1. rhombohedral ordered Ba₂Si₀.₅Ge₀.₅ in R3̄m: HISS+SOC computed VBM–CBM gap 0.44 eV
2. pyrite-type PtO₂, (001) slab, 12.3 Å slab: PBEsol computed VBM–CBM gap 0.00 eV [experiment: PtO2 (P-3m1): band gap 1.3 eV (film, optical)]
3. tetragonal Na₅HCl₄ in I4/mmm, (100) slab, 7.8 Å slab: r2SCAN computed VBM–CBM gap 4.02 eV
4. tetragonal CoPt₂Cu in P4/mmm, (110) slab, 5.7 Å slab: HLE17 computed VBM–CBM gap 0.00 eV
5. monoclinic AuAlS₂ in C2/m: HISS computed VBM–CBM gap 2.83 eV
6. trigonal HfP₂O₆Cl₂ in P3̄m1: HSE12s computed VBM–CBM gap 6.29 eV
7. Ca₃MnGa₃Ge₂, (10-10) film, ~12 Å thick, indexed on the ordered crystal's axes: r2SCAN computed VBM–CBM gap 0.00 eV
8. Tl6AsPO8 in P3: HSE06 computed VBM–CBM gap 3.52 eV
9. tetragonal Ti₄CuGa₅ in P4/m, (110) slab, 8.8 Å slab: LDA computed VBM–CBM gap 0.00 eV
10. orthorhombic La₂Pd₂ZnSn in Pmc2₁: HSE06 computed VBM–CBM gap 0.00 eV
11. cubic MgAuIn in F4̄3m: HSE06 computed VBM–CBM gap 0.00 eV
12. trigonal CoRe₂O₈ in P3̄m1: r²SCAN+rVV10 computed VBM–CBM gap 0.00 eV